Crystal  Symmetry  System  Theory  Average volume per atom [Å3/atom]  experimental value
rhombohedral ordered PbSe₀.₅Te₀.₅  #166  -  GGA-PBEsol  30.6  -
AlBN2  P-6m2  -  PBE+D3  12.6  -
monoclinic Pt₂PdNiSi₄  #6  +2.4% biaxial strain in the (100) plane  MACE-MPA-0 (machine-learned potential)  14.8  -
Ti3P2Te3  P-62m  -  PET-OMAD-S (machine-learned potential)  19.5  -
monoclinic ordered IrSi₀.₂₅Ge₀.₇₅  #8  -  GGA-PBE  16.3  -
cubic Hf₄CN₃  #221  +0.5% biaxial strain in the (001) plane  r²SCAN  11.8  -
chalcopyrite MgSiP₂  -  +1.5% biaxial strain in the (001) plane  GGA-PBE  21.3  unstrained MgSiP2 (I-42d): volume 20.65 Å³/atom (diffraction)
cubic Ge₃N₄  #220  -  PW91  11.6  -
tetragonal Fe₂CoMn  #123  -  DFT-LDA  9.7  -
orthorhombic Ni₂InBi  #25  at 4 GPa  r²SCAN  17.1  -
Na2SbNbO6  P4/mmm  -  GGA-PBEsol  12.2  -
orthorhombic ordered Mg₀.₇₅Zn₀.₂₅O  #65  -  PET-OMat-S+D3(BJ) (machine-learned potential)  9.5  -
rock-salt ScN  Fm-3m  -  MACE-MPA-0 (machine-learned potential)  11.5  volume 10.94 Å³/atom (diffraction)
Heusler MnCu₂In  -  -  GGA-PBE  14.9  volume 14.80 Å³/atom (diffraction)
tetragonal Na₂TiCrO₆  #123  -  r²SCAN  10.7  -
SiGe  Pmma  -  PET-MAD-S 1.6 (machine-learned potential)  21.4  -